Calculations on Na4MgAl2GeO8 (Pc) with r²SCAN yield a bulk modulus B0 of 79 GPa.
Calculations on Ba2CuSi (R3m) with r2SCAN+rVV10 yield a bulk modulus B0 of 13 GPa.
Calculations on Ni₁₅Pr₂ (R3̄m) with r²SCAN yield a bulk modulus B0 of 161 GPa.
With GGA-PBEsol, we obtain for orthorhombic Y2Mo3O12 (Pbcn) a bulk modulus B0 of 38 GPa.
Calculations on hexagonal antiperovskite Ba₃SbN with r2SCAN+rVV10 yield a bulk modulus B0 of 31 GPa.
Calculations on Nb₄SrNa₃O₁₂ (Im3̄) with r²SCAN yield a bulk modulus B0 of 145 GPa.
With r²SCAN, we obtain for RuLaH₅ (Immm) a bulk modulus B0 of 73 GPa.
As measured, ZrCo2 (Fd-3m) has a bulk modulus of 153 GPa. Calculations on C15 ZrCo2 (Fd-3m) with r²SCAN yield a bulk modulus B0 of 165 GPa.
With r²SCAN, we obtain for Ca3Zn4 (Immm) a bulk modulus B0 of 37 GPa.
Calculations on SnCr₇Al₇TlSb₈O₄₈ (C2) with r2SCAN+U yield a bulk modulus B0 of 225 GPa.
Experimentally, NiSi (P213) has a bulk modulus of 161 GPa (powder, diamond anvil cell XRD at room temperature). Calculations on B20 NiSi (P2₁3) with r²SCAN yield a bulk modulus B0 of 204 GPa.
Calculations on Mg₆K₅CsF₁₈ (C2/m) with r2SCAN+rVV10 yield a bulk modulus B0 of 80 GPa.
With r2SCAN+rVV10, we obtain for GaLaTe₂ (P2₁/m) a bulk modulus B0 of 51 GPa.
With r2SCAN+rVV10, we obtain for Nb2PdSe6 (P21/c) a bulk modulus B0 of 38 GPa.
With r2SCAN+rVV10, we obtain for HfPb₃O₈ (P2) a bulk modulus B0 of 135 GPa.
Calculations on Si₂TeO₇ (P3̄1c) with r2SCAN+U yield a bulk modulus B0 of 75 GPa.
Calculations on NiZrSb (Pnma) with r²SCAN yield a bulk modulus B0 of 145 GPa.
With r²SCAN, we obtain for alpha-Sr₂GeN₂ a bulk modulus B0 of 69 GPa.
With r²SCAN, we obtain for Rb₂Sr₂GeNb₂O₁₀ (I4/mmm) a bulk modulus B0 of 102 GPa.
With r²SCAN, we obtain for ZrTb₅N₆ (P6₃/mmc) a bulk modulus B0 of 184 GPa.
Calculations on HfRbON (P4/nmm) with r2SCAN+rVV10 yield a bulk modulus B0 of 80 GPa.
Calculations on Zr₁₀ON₁₀ (P1) with r²SCAN yield a bulk modulus B0 of 228 GPa.
Calculations on AlBiS₃ (Pm) with r2SCAN+rVV10 yield a bulk modulus B0 of 34 GPa.
With r²SCAN, we obtain for Zn₂Co₄N (Cmmm) a bulk modulus B0 of 187 GPa.